## PtCoSi2 (space group Pmc2_1), +1.12% shear strain between [100] and [010]
PBEsol results
density of states within about 0.2 eV of the Fermi energy: 0.230 states/eV per atom
ΔE vs. the undeformed cell: 0.648 meV per atom
shear component of the stress tensor: 1.415 GPa

## AlCuCo (space group Imma), at 4 GPa
PBEsol results
net magnetization: 0.30 μB per atom

## Ta2O5 (tantalum pentoxide) (space group Cmmm)
PBEsol results
mean electronic dielectric constant ε_∞: 5.513
mean long-wavelength refractive index: 2.348
measured: Ta2O5 (phase not stated): electronic permittivity = 4.84 (refractive index squared), refractive index = 2.24 (single crystal, at 514.5 nm)

## AuPd6In (space group P4/mmm)
SevenNet-0 (machine-learned potential) results
elastic stiffness c44: 48.36 GPa

## CuAu-ordered GaP0.5As0.5
B3LYP results
calculated band gap E_g: 2.35 eV
measured: GaP0.5As0.5 (alloy, F-43m): band gap = 2.05 eV

## NbSi4CGe4 (space group R3m)
rev-vdW-DF2 results
volume: 19.5 Å³/atom

## rhodochrosite (manganese carbonate) (space group R-3c), +1% uniaxial strain along [11-20], other dimensions held
PBE+U results
largest atomic spin magnetic moment: 4.672 μB
measured: unstrained MnCO3 (calcite, R-3c): ordered moment = 5 μB (for Mn)

## Pt2Co3Mo5 (space group P4/mmm)
PBEsol results
remark: doubtful: it includes the strain energy of another functional's geometry
formation enthalpy: -0.12 eV atom⁻¹

## alpha-cesium chloride (space group Pm-3m), +0.5% biaxial strain in the (111) plane
PBE0@PBE results
calculated band gap E_g: 7.43 eV
measured: unstrained CsCl (Pm-3m): band gap = 8.3 eV

## ordered Al0.5Ga0.5P0.75As0.25 (space group Pm), +1.6% uniaxial strain along [100]
GFN1-xTB (tight binding) results
volume: 22.3 Å³/atom

## Al3P2As (space group Imm2)
PBEsol0 results
calculated band gap E_g: 2.74 eV

## TiSn2Se6 (space group R-3)
r2SCAN+SOC results
density of states within about 0.2 eV of the Fermi energy: 0.316 states/eV per atom